Calculated properties

Task: estimate the r2SCAN result for the Ti-Co-Ga compound Ti₃Co₂Ga₃ in P4/mmm.
Answer: formation enthalpy -0.4 eV per atom

Q: What does r2SCAN give for strontium cadmium oxide (Sr₃CdO₄) in Pm3̄m?
A: The formation enthalpy is -2.5 eV per atom.

Task: estimate the HSE06+D3 result for RbAu(SO₄)₂ in P1̄.
Answer: formation enthalpy -1.3 eV per atom

Q: What does r2SCAN give for hafnium titanium silicide (HfTiSi₄) in Amm2?
A: The formation enthalpy is -0.5 eV per atom.

Task: estimate the r2SCAN result for La4Ga6O15 in Ima2.
Answer: formation enthalpy -2.8 eV per atom

Task: estimate the r2SCAN result for CuInSnSe4 in Imma.
Answer: formation enthalpy -0.5 eV per atom

Task: estimate the r2SCAN result for monazite TbPO₄.
Answer: formation enthalpy -3.3 eV per atom
In the lab, TbPO4 (I41/amd) shows a formation enthalpy of -1969 kJ/mol (powder, 298.15 K, oxide-melt solution calorimetry).

Task: estimate the optB86b-vdW result for baddeleyite-type NbON.
Answer: formation enthalpy -1.9 eV per atom

Q: What does r2SCAN give for strontium tin sulfide (SrSn₃S₄) in R3̄m?
A: The formation enthalpy is -0.9 eV per atom.

Task: estimate the r2SCAN result for Sc2SiTe in Cmcm.
Answer: formation enthalpy -1.1 eV per atom

Task: estimate the r2SCAN+U result for GdCu6O8I in Fm-3m.
Answer: formation enthalpy -1.2 eV per atom

Q: What does r2SCAN give for potassium lanthanum telluride (KLaTe₂) in R3̄m?
A: The formation enthalpy is -1.8 eV per atom.